{"formula": "TiSiO4", "sg": "F-43m", "case": "on the lattice of ZrSiO4", "xc": "PET-OMat-S (machine-learned potential)", "G_Hill [GPa]": 32.38, "E_Hill [GPa]": 83.00, "second-order elastic constant C11 [GPa]": 94.89, "second-order elastic constant C12 [GPa]": 47.53, "second-order elastic constant C44 [GPa]": 39.94}
{"formula": "cubic STO", "xc": "PET-OMAD-S (machine-learned potential)", "bulk modulus K [GPa]": 174, "expt.": "bulk modulus = 177 GPa (cubic perovskite, resonant ultrasound spectroscopy)"}
{"formula": "rock-salt silicon carbide", "xc": "PW91", "formation energy from the elements [eV atom⁻¹]": 0.48, "expt.": "SiC (phase not stated): formation enthalpy = -65.3 kJ/mol (298 K)"}
{"formula": "Ge1 Ru3", "sg": "Pm-3m", "xc": "PBE+rVV10L", "remark": "doubtful", "largest atomic spin magnetic moment [μB]": 0.171}
{"formula": "Nb1 Se2 Te2 V1", "sg": "P-6m2", "case": "at p = 3 GPa", "xc": "PBE+D3(BJ)", "total magnetic moment per atom [μ_B/atom]": 0.11}
{"formula": "Sn5Si3", "sg": "P-43m", "xc": "MACE-MPA-0 (machine-learned potential)", "empirically estimated Vickers hardness [GPa]": 2.993, "longitudinal sound speed in the polycrystalline material [km s⁻¹]": 4.203, "transverse wave speed cT in a polycrystalline solid [km s⁻¹]": 2.024, "θD from elastic constants [K]": 220.3}
{"formula": "Bi2 Sc3 V3", "sg": "Amm2", "xc": "PBEsol", "remark": "doubtful: it includes the strain energy of another functional's geometry", "formation energy from the elements [eV atom⁻¹]": 0.04}
{"formula": "α-cristobalite silicon dioxide", "xc": "LDA", "calculated Eg [eV]": 6.96, "expt.": "SiO2 (α-quartz, P3121): band gap = 8.9 eV"}
{"formula": "NbWMo2S8", "sg": "Pmm2", "xc": "r²SCAN+D3(BJ)", "formation energy from the elements [eV atom⁻¹]": -1.10}
{"formula": "In1 N4 Sc2 Y1", "sg": "P4mm", "xc": "PET-MAD-S 1.6 (machine-learned potential)", "second-order elastic constant C44 [GPa]": 128.5, "Hill-averaged Poisson ratio": 0.213, "longitudinal sound speed in the polycrystalline material [km s⁻¹]": 7.546, "transverse wave speed cT in a polycrystalline solid [km s⁻¹]": 4.555, "θD from elastic constants [K]": 644.6}
{"formula": "B2 CuZr", "case": "-2% biaxial strain parallel to (111)", "xc": "PBEsol", "average band velocity magnitude at EF [10⁵ m/s]": 3.046, "strain energy per atom [meV/atom]": 8.787, "average in-plane normal stress (+ tensile, − compressive) [GPa]": -3.869}
{"formula": "ordered Cd₀.₅Zn₀.₅In₂O₄", "sg": "F-43m", "case": "uniaxially strained by +1.5% along [001], zero transverse strain", "xc": "MS2", "calculated min. direct gap [eV]": 1.256}